How well do first-principles methods describe rock-salt CoO (Fm-3m)?

Curie-Weiss temperature: calculated: r²SCAN+U fit to orders -198 K; r²SCAN linear response -150 K | measured: -330 K (MgO type); -320 K
C44: calculated: PET-OMat-S (machine-learned potential) 67.15 GPa; r2SCAN meta-GGA -7.83 GPa; DFT (PBEsol) -39.85 GPa | measured: 86 GPa (NaCl structure); 83 GPa (single crystal, 298 K); 80 GPa (NaCl structure, single crystal); 84 GPa (NaCl structure, single crystal)
Static dielectric constant: calculated: PBE0 13.6; HSEsol 12.9; HSE06 hybrid DFT 13.6; r²SCAN+U, with HSE06's ε∞ 13.7; B3LYP 15.8; PBE+U 17.4 | measured: 12.9 (298 K, at 100 Hz to 10 GHz); 13.4 (at 450 MHz)
Density: calculated: r2SCAN meta-GGA 6.58 g/cm³; r²SCAN+U 6.43 g/cm³; HSE06+D3 6.46 g/cm³; DFT (PBEsol) 6.917 g/cm³; HSE06 hybrid DFT 6.48 g/cm³; r²SCANh 6.55 g/cm³; r²SCAN+rVV10 6.64 g/cm³; PBE+U 6.23 g/cm³; r²SCAN+U+rVV10 6.5 g/cm³ | measured: 6.46 g/cm³
Thermal expansion at 300 K: calculated: a learned potential, quasi-harmonic to first order, on a structure that the potential relaxed and DFT didn't 10 10⁻⁶/K | measured: 15 10⁻⁶/K (298 to 623 K); 11.3 10⁻⁶/K (298 K, synchrotron powder XRD)